First-principles data

[r2SCAN meta-GGA] AlAsInSb (11-20) (P3m1, No. 156), slab thickness = 4.3 Å: electron affinity = 3.64 eV
[BEEF-vdW] Ag2Au2Sr (I4/mmm, No. 139), Cu substituting for Ag, site fraction 1/10: substitution energy = 0.28 eV
[MACE-MPA-0 (machine-learned potential)] Ag5Al3 (R3m, No. 160), In substituting for Ag (site 4 of 5), site fraction 1/20: substitution energy = 0.17 eV
[r2SCAN meta-GGA] Au5La4Y (110) (P4/mmm, No. 123), slab thickness = 5.2 Å: density of states within about 0.2 eV of the Fermi level = 1.022 states/eV per atom
[rVV10] Sn2PtSe6 (C2/m), sheet, 1 layer: electron affinity = 4.90 eV
[r²SCAN+SOC] Cu2ZnGaTe4 (I-42m), neutral Cu-on-Zn antisite, 32-atom cell, from the pure elements (remark: doubtful: it includes the strain energy of another functional's geometry): defect formation energy = 0.91 eV
[HSE06 hybrid DFT] Ca3N2 (C2/m), (100) surface, 12.1 Å film: calculated smallest direct gap = 1.255 eV; vs measured: bulk Ca3N2 (α, anti-bixbyite, Ia-3): band gap = 1.55 eV
[HSE06 hybrid DFT] In7NP6 (Cm, No. 8): calculated widest gap near the Fermi level = 0.464 eV, calculated gap between filled and empty levels = 0.464 eV
[PET-OMat-S+D3(BJ) (machine-learned potential)] GaLiSi (F-43m, No. 216): volume = 16.1 Å³/atom; vs measured: volume = 18.83 Å³/atom (diffraction)
[EV93] MgLaNi2As2 (P-3m1): calculated band gap = 0.00 eV
[HSE06 hybrid DFT] InN8Sc4Y3 (P-4m2, No. 115), neutral N monovacancy (site 4 of 4), relative to the pure elements, supercell of 32 atoms (remark: doubtful: it includes the strain energy of another functional's geometry): defect formation energy = 2.92 eV
[r2SCAN meta-GGA] MgAg2Cu (I4/mmm), (100) surface, 8.0 Å film: surface energy = 1.11 J/m2